{"compound": "Zn4O3S", "space_group": "I-42m", "system": "(100) surface, 9.6 Å film", "method": "HSE06 hybrid DFT", "calculated minimum direct band gap [eV]": 1.189}
{"compound": "AuLa₂P₂O(110) surface", "space_group": "#12", "system": "slab thickness = 4.0 Å", "method": "DFT (PBEsol)", "calculated minimum direct band gap [eV]": 1.389}
{"compound": "ordered Mg₀.₂Hg₀.₄Zn₀.₄Te(100) surface", "space_group": "#119", "system": "slab thickness = 4.5 Å", "method": "r2SCAN meta-GGA", "calculated minimum direct band gap [eV]": 1.798}
{"compound": "SnTiHf₂S₈", "space_group": "#12", "system": "ultrathin sheet, number of layers: 1", "method": "rVV10", "calculated minimum direct band gap [eV]": 0.714}
{"compound": "ordered In₀.₂₅Al₀.₇₅As₀.₇₅Sb₀.₂₅(010) surface", "space_group": "#8", "system": "slab thickness = 8.3 Å", "method": "HISS", "calculated minimum direct band gap [eV]": 2.228}
{"compound": "ZnMg₂SSe₂(100) surface", "space_group": "#36", "system": "slab thickness = 6.2 Å", "method": "HISS+SOC", "calculated minimum direct band gap [eV]": 3.913}
{"compound": "Zn₂Ag₃F₈(110) surface", "space_group": "#12", "system": "slab thickness = 11.1 Å", "method": "HSE12s", "calculated minimum direct band gap [eV]": 0.195}
{"compound": "GeSi₅(010) surface", "space_group": "#11", "system": "film thickness: 7.7 Å, termination: H", "method": "DFT-LDA", "calculated minimum direct band gap [eV]": 1.120}
{"compound": "LaSrAsS(112̄0) surface", "space_group": "#160", "system": "slab thickness = 4.3 Å", "method": "HSE06 hybrid DFT", "calculated minimum direct band gap [eV]": 2.316}
{"compound": "PbY₂Te₄(001) surface", "space_group": "#12", "system": "slab thickness = 13.6 Å", "method": "HSE06 hybrid DFT", "calculated minimum direct band gap [eV]": 1.106}
{"compound": "Ag2TlAsS4", "space_group": "I222", "system": "(010) surface, 10.1 Å film", "method": "HISS", "calculated minimum direct band gap [eV]": 2.604}
{"compound": "ZnCd₂PbSe₄(010) surface", "space_group": "#8", "system": "slab thickness = 10.6 Å", "method": "DFT (PBEsol)", "calculated minimum direct band gap [eV]": 1.091}
{"compound": "SrHOCl", "space_group": "P63mc", "method": "DFT (PBEsol)", "calculated minimum direct band gap [eV]": 5.007}
{"compound": "SnAgCsCl₆", "space_group": "#149", "method": "HSE06 hybrid DFT", "calculated minimum direct band gap [eV]": 3.211}
{"compound": "Ca₃N₂", "space_group": "#164", "experimental value": "Ca3N2 (α, anti-bixbyite, Ia-3): band gap 1.55 eV", "method": "TASK", "calculated minimum direct band gap [eV]": 3.203}
{"compound": "In₃P₂As(100) surface", "space_group": "#31", "system": "slab thickness = 4.2 Å", "method": "HSE06 hybrid DFT", "calculated minimum direct band gap [eV]": 2.445}
{"compound": "HgCs₄P₂(112̄0) surface", "space_group": "#166", "system": "slab thickness = 9.2 Å", "method": "HSE06 hybrid DFT", "calculated minimum direct band gap [eV]": 0.888}
{"compound": "ordered Zr₀.₅Ti₀.₅O₂(001) surface", "space_group": "#4", "system": "slab thickness = 15.3 Å", "experimental value": "bulk Zr0.5Ti0.5O2 (alloy, Pbcn): band gap 3.65 eV (diffuse reflectance at room temperature)", "method": "HSE06 hybrid DFT", "calculated minimum direct band gap [eV]": 3.422}
{"compound": "alpha-PbO2", "space_group": "Pbcn", "system": "(010) surface, 5.9 Å film", "method": "HSE12s", "calculated minimum direct band gap [eV]": 1.635}
{"compound": "ordered ZnSe₀.₅Te₀.₅(110) surface", "space_group": "#122", "system": "slab thickness = 14.5 Å", "experimental value": "bulk ZnSe0.5Te0.5 (alloy, F-43m): band gap 2.12 eV", "method": "HSE06 hybrid DFT", "calculated minimum direct band gap [eV]": 2.518}
{"compound": "SnMgSi₂O₆", "space_group": "#15", "method": "HSE06 hybrid DFT", "calculated minimum direct band gap [eV]": 4.320}
{"compound": "Ga₄In₂Te₅Se", "space_group": "#8", "system": "ultrathin sheet, number of layers: 1", "method": "r2SCAN+D3(BJ)+SOC", "calculated minimum direct band gap [eV]": 1.708}
{"compound": "Rb2LiCoCl6", "space_group": "P-3m1", "method": "DFT (PBEsol)", "calculated minimum direct band gap [eV]": 1.167}
{"compound": "Bi2O2Se", "space_group": "C2/c", "system": "(001) surface, 5.7 Å film", "method": "GW (G₀W₀@PBEsol)", "calculated minimum direct band gap [eV]": 4.009}